{"compound": "tetragonal ordered Ge2.5Si0.5N4", "space_group": "I-4", "system": "+1.5% biaxial strain in the (001) plane", "method": "PBE", "half-trace of the in-plane stress tensor (compression negative) [GPa]": 4.121}
{"compound": "hexagonal ordered Ta0.5Nb0.5N", "space_group": "P-6m2", "method": "PBE", "average volume per atom [Å3/atom]": 10.7}
{"compound": "tetragonal Ru2CaBaO6", "space_group": "I-42m", "method": "r2SCAN", "average volume per atom [Å3/atom]": 12.3}
{"compound": "trigonal ordered In0.5Ga0.5Sb", "space_group": "P3m1", "system": "-1% uniaxial strain along [11-20]", "method": "PBEsol", "minimum optical phonon frequency ω_min at the Γ point (imaginary modes negative) [cm-1]": 28.74}
{"compound": "tetragonal Sn3TiO8", "space_group": "I-42m", "method": "B3LYP", "calculated VBM–CBM gap [eV]": 3.41}
{"compound": "rhombohedral AlInO3", "space_group": "R3m", "system": "-3% biaxial strain in the (11-20) plane, other dimensions held", "method": "r2SCAN+rVV10", "electron effective mass [m0]": 0.31}
{"compound": "MnTe", "space_group": "Fm-3m", "method": "PBE", "remark": "not the ground state", "electronic density of states near the Fermi level (within about 0.2 eV) [states/eV per atom]": 0.723, "mean Fermi velocity ⟨vF⟩ [10⁵ m/s]": 5.215, "spin polarization near the Fermi level [%]": -36.13, "highest spin magnetic moment among all atomic sites [μB]": 4.096, "lab value": "MnTe (NiAs type, P63/mmc): ordered moment = 5 μB (for Mn)"}
{"compound": "trigonal ordered Cd0.5Hg0.5Te", "space_group": "P3m1", "method": "PBEsol", "average volume per atom [Å3/atom]": 34.2}
{"compound": "trigonal AlInBN3", "space_group": "P3m1", "system": "on the lattice of GaAlBN3", "method": "HSEsol", "calculated smallest valence-to-conduction band gap at the same k-point [eV]": 2.767}
{"compound": "Ga2ScBN4", "space_group": "Pm", "system": "on the lattice of Ga2AlBN4", "method": "PBEsol", "calculated VBM–CBM gap [eV]": 2.86}
{"compound": "tetragonal TiHfSr2O6", "space_group": "P4/mmm", "system": "-0.8% biaxial strain in the (001) plane", "method": "PBEsol", "average volume per atom [Å3/atom]": 12.6}
{"compound": "orthorhombic Pb4Ge2Se4TeS", "space_group": "Amm2", "method": "MACE-MPA-0 (machine-learned potential)", "minimum optical phonon frequency ω_min at the Γ point (imaginary modes negative) [cm-1]": -125.1}
{"compound": "cubic TlSe", "space_group": "Fm-3m", "method": "PBE", "average volume per atom [Å3/atom]": 27.9, "lab value": "TlSe (I4/mcm): volume = 28.02 Å³/atom (diffraction)"}
{"compound": "MoTaS4", "system": "2D sheet, +1% uniaxial strain in its plane, at right angles to a shortest lattice vector", "method": "PET-OMAD-S (machine-learned potential)", "energy relative to the unstrained structure [meV atom⁻¹]": 0.853, "uniaxial stress (tension positive) [N/m]": 0.906}
{"compound": "trigonal H2FeO2", "space_group": "P-3m1", "method": "rVV10", "bulk modulus K [GPa]": 56}
{"compound": "monoclinic ordered W0.25Mo0.75O3", "space_group": "Pm", "system": "+1% biaxial strain in the (001) plane", "method": "r2SCAN+rVV10", "electron effective mass [m0]": 1.09}
{"compound": "tetragonal Ni7CuC2", "space_group": "P4/mmm", "method": "PET-OMat-S (machine-learned potential)", "Hill-averaged shear modulus GH [GPa]": 64.75, "VRH Young's modulus [GPa]": 175.3, "stiffness matrix element C11 [GPa]": 296.4, "stiffness matrix element C12 [GPa]": 204.5, "stiffness matrix element C13 [GPa]": 114.3, "stiffness matrix element C33 [GPa]": 340.3}
{"compound": "Hg2ZnTe3", "space_group": "C2", "system": "-2% biaxial strain in the (100) plane", "method": "PET-OMat-S (machine-learned potential)", "remark": "without LO-TO splitting", "ω_max(Γ) [cm-1]": 185}
{"compound": "body-centered cubic Ag", "method": "EAM (force field)", "energy difference ΔE with respect to the R-3m phase [meV atom⁻¹]": 32.10}
{"compound": "trigonal Si3CGe2", "space_group": "P3m1", "method": "GFN1-xTB (tight binding)", "average volume per atom [Å3/atom]": 18.9}
{"compound": "Pt3CoAl4", "space_group": "R3", "method": "PET-OMat-S (machine-learned potential)", "remark": "without LO-TO splitting", "ω_max(Γ) [cm-1]": 360}
{"compound": "Al7N2P3As2", "space_group": "Imm2", "method": "GFN1-xTB (tight binding)", "Hill-averaged shear modulus GH [GPa]": 32.02, "VRH Young's modulus [GPa]": 83.80, "VRH Poisson's ratio": 0.309, "empirical-model Hv [GPa]": 4.835, "longitudinal wave velocity of the polycrystalline aggregate [km s⁻¹]": 6.259, "polycrystalline transverse sound velocity [km s⁻¹]": 3.294}
{"compound": "tetragonal CuMgPBr", "space_group": "P4/mmm", "method": "PBE", "average volume per atom [Å3/atom]": 18.9}
{"compound": "tetragonal ordered Cd0.5Zn0.5Te", "space_group": "P-4m2", "method": "PBEsol", "remark": "without LO-TO splitting", "ω_max(Γ) [cm-1]": 173}